{"compound": "YSiTe3", "space_group": "R-3", "method": "DFT-r2SCAN", "incompressibility [GPa]": 16}
{"compound": "CuHg2Be2GaTe6", "space_group": "P2221", "method": "r2SCAN+rVV10", "incompressibility [GPa]": 53}
{"compound": "LiCuCdSiSe4", "space_group": "Pc", "method": "r2SCAN+rVV10", "incompressibility [GPa]": 50}
{"compound": "Cd(OH)F", "space_group": "R3m", "method": "r2SCAN+rVV10", "incompressibility [GPa]": 68}
{"compound": "Ba2LuH3O2", "space_group": "Cccm", "method": "DFT-r2SCAN", "incompressibility [GPa]": 59}
{"compound": "Ba5Zn3O", "space_group": "P4/mmm", "method": "r2SCAN+rVV10", "incompressibility [GPa]": 28}
{"compound": "TiNb4S4", "space_group": "P-1", "method": "DFT-r2SCAN", "incompressibility [GPa]": 129}
{"compound": "CuAlTe2", "space_group": "P21/c", "method": "r2SCAN+rVV10", "incompressibility [GPa]": 55}
{"compound": "ordered Sc0.125Al0.875N", "space_group": "Cm", "method": "r2SCAN+rVV10", "incompressibility [GPa]": 201}
{"compound": "Nb3Cr3N", "space_group": "Fd-3m", "method": "DFT-r2SCAN", "incompressibility [GPa]": 214}
{"compound": "ordered PdSb1.75P0.25", "space_group": "R3", "method": "DFT-r2SCAN", "incompressibility [GPa]": 99}
{"compound": "SrNi4O8", "space_group": "R-3m", "method": "r2SCAN+U+rVV10", "incompressibility [GPa]": 105}
{"compound": "K2AlF5", "space_group": "P4/mmm", "method": "DFT-r2SCAN", "incompressibility [GPa]": 31}
{"compound": "Re2Pd3", "space_group": "R-3m", "method": "DFT-r2SCAN", "incompressibility [GPa]": 268}
{"compound": "Ti2ZnAl", "space_group": "P4/mmm", "method": "DFT-PBEsol", "incompressibility [GPa]": 122}
{"compound": "Al5As3S3", "space_group": "Pmc21", "method": "r2SCAN+rVV10", "incompressibility [GPa]": 52}
{"compound": "HfTaC2", "space_group": "I41/amd", "method": "DFT-r2SCAN", "incompressibility [GPa]": 293}
{"compound": "Bi10MnTe7", "space_group": "P3m1", "method": "r2SCAN+rVV10", "incompressibility [GPa]": 35}
{"compound": "C54 TiSi2", "space_group": "Fddd", "method": "DFT-PBEsol", "incompressibility [GPa]": 153, "observed": "bulk modulus = 148.9 GPa (single crystal, Hill average of Nakamura's measured elastic constants)"}
{"compound": "Ba2Ca3C3P2", "space_group": "Pnma", "method": "DFT-r2SCAN", "incompressibility [GPa]": 47}
{"compound": "LiPtAl2", "space_group": "Fm-3m", "method": "DFT-r2SCAN", "incompressibility [GPa]": 137}
{"compound": "Sc7C5", "space_group": "C2/m", "method": "r2SCAN+rVV10", "incompressibility [GPa]": 131}
{"compound": "Ti4Au6N3", "space_group": "P4/mmm", "method": "DFT-r2SCAN", "incompressibility [GPa]": 160}
{"compound": "ScNi", "space_group": "Pnma", "method": "DFT-r2SCAN", "incompressibility [GPa]": 101}
{"compound": "CsNi3In5", "space_group": "P6/mmm", "method": "r2SCAN+rVV10", "incompressibility [GPa]": 36}
{"compound": "PtAlSi", "space_group": "F-43m", "method": "DFT-PBEsol", "incompressibility [GPa]": 161}
{"compound": "Mg(OH)Br", "space_group": "P3m1", "method": "DFT-r2SCAN", "incompressibility [GPa]": 42}
{"compound": "RbPb2BiSe4", "space_group": "R-3m", "method": "DFT-r2SCAN", "incompressibility [GPa]": 38}
{"compound": "TiSn3", "space_group": "P42/mnm", "method": "DFT-PBEsol", "incompressibility [GPa]": 72}
{"compound": "CsRb2Mg2Cl7", "space_group": "I4/mmm", "method": "r2SCAN+rVV10", "incompressibility [GPa]": 30}
{"compound": "SrNd3Al2O7N", "space_group": "Amm2", "method": "DFT-r2SCAN", "incompressibility [GPa]": 180}
{"compound": "WRe5Ga6Si6", "space_group": "Cmm2", "method": "DFT-r2SCAN", "incompressibility [GPa]": 217}